Calculated properties

DFT-r2SCAN gives NaPrTc2O6 [R32] (remark: 4f levels left out) a calculated direct band gap of 1.54 eV.
DFT-HSE06 predicts that Li9GeAsS [Imm2] has a calculated direct band gap of 0.49 eV, a calculated density of 2.37 g/cm^3 and an E_hull (compound itself excluded from the hull) of 56 meV atom⁻¹.
DFT-HSE06 predicts that K2BaS2 [P-3m1] has a calculated direct band gap of 3.60 eV.
DFT-r2SCAN gives Zn2GaCr3Se8 [R-3m] a calculated direct band gap of 0.86 eV.
DFT-HSE06 predicts that Cs2NaPrI6 [Fm-3m] (remark: 4f levels left out) has a calculated direct band gap of 4.03 eV.
DFT-PBE gives TlHg4F5 [Cm] a calculated direct band gap of 2.11 eV.
DFT-HSE06 predicts that Rb2KFeF5 [Pmm2] has a calculated direct band gap of 3.31 eV and a calculated density of 3.58 g/cm^3.
DFT-HSE06 predicts that Rb2SbCl6 [P4/mmm] has a calculated direct band gap of 0.53 eV.
DFT-HSE06 predicts that RbK3Se2 [P4_2/mcm] has a calculated direct band gap of 2.84 eV and a calculated density of 2.53 g/cm^3.
DFT-HSE06 gives Hg3BeTe2Cl4 [P3m1] a calculated direct band gap of 4.01 eV.
DFT-HSE06 gives Cs2GaAlH4 [Pmc2_1] a calculated direct band gap of 1.51 eV.
DFT-HSE06 predicts that Cs2Ta3I6Cl3 [C2/m] has a calculated direct band gap of 1.62 eV and a calculated SOC-corrected band gap of 1.56 eV.
DFT-HSE06 gives CaPtO3 [Cmcm] a calculated direct band gap of 3.21 eV and a calculated SOC-corrected band gap of 3.14 eV.
DFT-HSE06 gives RbSr2Nb3O10 [P4/mmm] a calculated direct band gap of 3.35 eV.
DFT-r2SCAN gives H2SiO2 [Im-3] a calculated direct band gap of 7.29 eV.
DFT-r2SCAN predicts that EuAsO2I [Cmcm] has a calculated direct band gap of 0.36 eV.
DFT-HSE06 gives Ca2Be2ZrN4 [R-3m] a calculated direct band gap of 2.58 eV.
DFT-r2SCAN gives Li5SiP3 [Imm2] a calculated direct band gap of 0.65 eV.
DFT-HSE06 predicts that Sr2ZnWO6 [P2_1/c] has a calculated direct band gap of 4.78 eV.
DFT-HSE06 gives GeO2 [Pnma] a calculated direct band gap of 4.64 eV. When GeO2 (rutile, P42/mnm) is measured, the optical gap is 5.35 eV (direct-allowed transition).
DFT-r2SCAN predicts that RbKCeTaO5 [P4/nmm] has a calculated direct band gap of 0.78 eV.
DFT-HSE06 predicts that RbLu2F7 [P6_3/m] has a calculated direct band gap of 9.17 eV.
DFT-HSE06 predicts that MoSBr [F-43m] has a calculated direct band gap of 1.83 eV.
DFT-HSE06 predicts that CaSb2O4 [R-3m] has a calculated direct band gap of 3.27 eV.
DFT-HSE06 gives TeO2 [Pca2_1] a calculated direct band gap of 4.78 eV, a calculated SOC-corrected band gap of 4.67 eV, a calculated density of 5.47 g/cm^3 and an E_hull (compound itself excluded from the hull) of 31 meV atom⁻¹. As measured, TeO2 (alpha-TeO2 (paratellurite), P41212) has a smallest direct gap of 3.79 eV (powder, diffuse reflectance spectroscopy). As measured, TeO2 (phase not stated) has a density of 5.89 g/cm³ (given as specific gravity). As measured, TeO2 (α, P41212) has an optical gap of 3.75 eV.
DFT-PBE gives BeFeF4 [Cmcm] a calculated direct band gap of 0.48 eV.
DFT-HSE06 gives Na3VO4 [P2_1/m] a calculated direct band gap of 5.41 eV.
DFT-HSE06 predicts that KAuBr4 [P21/c] has a calculated direct band gap of 2.44 eV.
DFT-HSE06 predicts that NaLi2BN2 [I4/mmm] has a calculated direct band gap of 3.80 eV.
r2SCANh gives Mg2ZnWO6 [R3] a calculated direct band gap of 4.38 eV, a calculated SOC-corrected band gap of 4.23 eV, a calculated density of 6.20 g/cm^3 and an E_hull (compound itself excluded from the hull) of 37 meV atom⁻¹.
DFT-HSE06 gives CsLaW2O8 [P4/nnc] a calculated direct band gap of 6.13 eV, a calculated density of 6.02 g/cm^3 and an E_hull (compound itself excluded from the hull) of -28 meV atom⁻¹.
DFT-HSE06 gives LiSrInAs2 [I-4m2] a calculated direct band gap of 0.66 eV.